Computed values

Crystal & Space group & Case & Theory & Remark & Result & experimental value \\
\hline
CaHfNi$_{2}$C$_{2}$ & P-4m2, tetragonal & - & LDA & - & c$_{33}$ 214.0 GPa; c$_{44}$ 34.37 GPa & - \\
Cs2NaMnF6 & Fm-3m & - & WC & - & near-Fermi-level density of states (DOS, window half-width ≈ 0.2 eV) 0.494 states/eV per atom; spin polarization around the Fermi energy 100 %; maximum spin magnetic moment on a single atom 3.589 μ_B & - \\
diamond cubic tin & - & +1.5% equibiaxial strain in (001) & PET-OMat-S (machine-learned potential) & - & lowest ω$_{opt}$(Γ) (< 0 if imaginary) 174.0 cm^-1 & - \\
ordered Hf$_{0.25}$Ti$_{0.75}$Si & Pmmm, orthorhombic & +1% equibiaxial strain in (001) & PET-MAD-S 1.6 (machine-learned potential) & - & cell volume per atom 15.4 Å3/atom & - \\
zinc-blende indium phosphide & F-43m, cubic & +1% equibiaxial strain in (001) & GFN1-xTB (tight binding) & - & cell volume per atom 26.9 Å3/atom & unstrained InP (F-43m): volume 25.27 Å³/atom (diffraction) \\
ordered Mg$_{0.5}$Zn$_{0.5}$O & R-3m, rhombohedral & - & GGA-PBEsol & - & lattice parameter a 3.007 angstrom; cell length c 14.62 angstrom; ρ$_{calc}$ 5.295 g cm⁻³; average nearest-neighbor distance 2.111 angstrom; minimum first-shell distance around Zn 2.141 angstrom; first-shell Zn bond distance (max.) 2.141 angstrom & - \\
HfMoVC$_{2}$ & R3m, rhombohedral & - & GGA-PBEsol & - & c-axis resistivity scaling figure of merit (ρ$_{0λ}$) 18.12 10⁻¹⁶ Ω m² & - \\
Nb$_{2}$Cr$_{2}$CN & P4mm, tetragonal & -0.75% equibiaxial strain in (001) & LDA & - & cell volume per atom 10.8 Å3/atom & - \\
bixbyite lanthanum oxide & - & - & r²SCAN & - & lowest ω$_{opt}$(Γ) (< 0 if imaginary) 75.56 cm^-1; ε$_{∞}$ (isotropic average) 3.991; zero-frequency electronic refractive index (directional average) 1.998; optical anisotropy Δn (n$_{e}$ − n$_{o}$) 0.000 & La2O3 (P-3m1): electronic permittivity 4 (from refractive index squared), refractive index 2 \\
In3Ga & Cmmm & at 2 GPa & LDA & doubtful & Fermi-surface average of v$_{F}$ 11.24 10⁵ m/s & - \\
ordered MgSe$_{0.75}$S$_{0.25}$ & Pm-3m, cubic & [001], [110] shear strain component = +3.6% & PBE0@PBE & - & calculated bandgap 3.26 eV & - \\
sodium tetrahydroxyborate & P2$_{1}$/c, monoclinic & external pressure of 2 GPa & PET-OMAD-S+D3(BJ) (machine-learned potential) & - & cell volume per atom 7.8 Å3/atom & NaH4BO4 (P21/c) at ambient pressure: volume 8.88 Å³/atom (diffraction) \\
Al$_{4}$TeSe$_{2}$S & - & 2D slab, +1.5% in-plane biaxial strain & HSE06@PBE & doubtful & E$_{vac}$ − E$_{CBM}$ 3.68 eV & - \\
ordered Ge$_{0.375}$Si$_{0.625}$ & R3m, rhombohedral & - & GGA-PBEsol & doubtful: it includes the strain energy of another functional's geometry & formation energy from the elements 0.02 eV/atom & - \\
SrTiO3 & P4mm & +1.6% biaxial strain in the (001) plane & revPBE & without LO-TO splitting & maximum zone-center phonon frequency (no LO-TO splitting) 539 cm^-1 & unstrained SrTiO3 (cubic perovskite, Pm-3m): highest zone-centre phonon 546.1 cm⁻¹ (single crystal, 300 K, FTIR reflectivity) \\
Ni$_{2}$HfMnO$_{6}$ & R3, rhombohedral & - & PET-OMat-S (machine-learned potential) & not the ground state & bulk modulus K 164 GPa & - \\
GaAlAsP & Cm, monoclinic & uniaxial ε_[100] = +3%, ε$_{⊥}$ = 0 & r²SCAN & - & hole effective mass (harmonic mean over directions) 0.252 m_0; strain energy 9.149 meV per atom; tension-positive uniaxial stress 4.429 GPa & - \\
Hf$_{5}$CN$_{4}$ & R-3m, rhombohedral & uniaxial strain ∥ [0001]: +2% & GGA-PBEsol & - & near-Fermi-level density of states (DOS, window half-width ≈ 0.2 eV) 0.282 states/eV per atom; strain energy 5.029 meV per atom; tension-positive uniaxial stress 7.127 GPa & - \\
TaNbW2C2N2 & Pmm2 & +3% biaxial strain in the (001) plane & GGA-PBE & - & near-Fermi-level density of states (DOS, window half-width ≈ 0.2 eV) 0.086 states/eV per atom & - \\
TiMo3S8 & P-6m2 & -1% biaxial strain in the (0001) plane & GGA-PBE & doubtful: the average over energy may be far from the value at the Fermi level itself, and can even change the other way & near-Fermi-level density of states (DOS, window half-width ≈ 0.4 eV) 0.128 states/eV per atom & - \\
In2S3 & R-3c & +2% biaxial strain in the (10-10) plane & rev-vdW-DF2 & - & strain energy 5.619 meV per atom; mean in-plane stress σ$_{∥}$ (positive = tensile) 1.929 GPa & - \\
ordered Na$_{0.75}$Li$_{0.25}$I & P-43m, cubic & - & LDA & - & cell volume per atom 38.0 Å3/atom & - \\
CuInAl & Fmmm, orthorhombic & - & PET-MAD-S 1.6 (machine-learned potential) & - & formation energy from the elements 0.01 eV/atom & - \\
IrPtCoAl$_{3}$ & P4mm, tetragonal & - & r²SCAN & - & calculated bandgap 0.00 eV & - \\
W$_{3}$VS$_{2}$Se$_{6}$ & Pm, monoclinic & - & PBE+D3(BJ) & - & average of the 6 shortest interatomic distances from the V site 2.424 angstrom & - \\
Ni3Tl2S2 & R-3m & - & GGA-PBE & - & cell volume per atom 18.1 Å3/atom & - \\
wurtzite zinc sulfide & P6$_{3}$mc, hexagonal & input structure: wurtzite (B4) & GGA-PBE & doubtful: the k-mesh, or the interpolation on it, may be too coarse & total energy with respect to the P63mc structure (form 1) 1.85 meV per atom & - \\
neodymium hafnate & Fd-3m, cubic & - & LDA+U & - & calculated bandgap 3.64 eV & band gap 5.0 eV (single crystal, ultraviolet absorption) \\
NaBiHf$_{2}$O$_{6}$ & P4mm, tetragonal & - & GGA-PBE & - & ρ$_{calc}$ 7.954 g cm⁻³; average nearest-neighbor distance 2.115 angstrom; lattice parameter a 5.828 angstrom; cell length c 4.210 angstrom & - \\
ZrSnS$_{2}$Se$_{2}$ & - & 2D slab & r²SCAN & doubtful & E$_{vac}$ − E$_{CBM}$ 6.25 eV & - \\
InGa2Bi3 & I-4m2 & +1% biaxial strain in the (001) plane & PBEsol+D3(BJ) & - & calculated bandgap 0.00 eV & - \\
cerium antimonide & Fm-3m, cubic & - & LDA & - & net magnetic moment μ 0.51 Bohr magnetons per atom & saturation moment per atom 1 μB (field-aligned paramagnetic phase above the 1/3 plateau, single crystal, SQUID magnetometry) \\